First-principles data

| formula | symmetry | functional | remark | result | experiment |
|---|---|---|---|---|---|
| spinel Cr2CdSe4 | Fd-3m | HSE06 | - | magnetization M 0.9 μ_B/atom | saturation moment per atom = 0.803 μB (spinel) |
| fergusonite NbLaO4 | - | LDA | - | electronic contribution to the dielectric constant 5.00 | - |
| ThSi2-type BaGe2 | - | HSE06 | - | calculated energy band gap 0.0 eV | BaGe2 (orthorhombic, Pnma): band gap = 1.0 eV |
| Cd2SiO4 | Fddd | r2SCAN+D3, Reuss's bound, as under hydrostatic pressure | - | bulk modulus B_0 127 GPa | bulk modulus = 119.5 GPa (by diffraction, on a single crystal) |
| rhombohedral B4C | R-3m | PBE0 | - | volume per atom 7 Å3/atom | - |
| wolframite-type WNiO4 | - | revPBE+D3 | D3 may have made this false; the highest polar mode's | ν_TO(Γ) 811 cm⁻¹ | - |
| antifluorite Rb2O | - | PBE0 | - | volume per atom 26 Å3/atom | volume = 25.52 Å³/atom (diffraction) |
| perovskite NiKF3 | Pm-3m | BEEF-vdW | - | formation enthalpy -2.4 eV atom⁻¹ | - |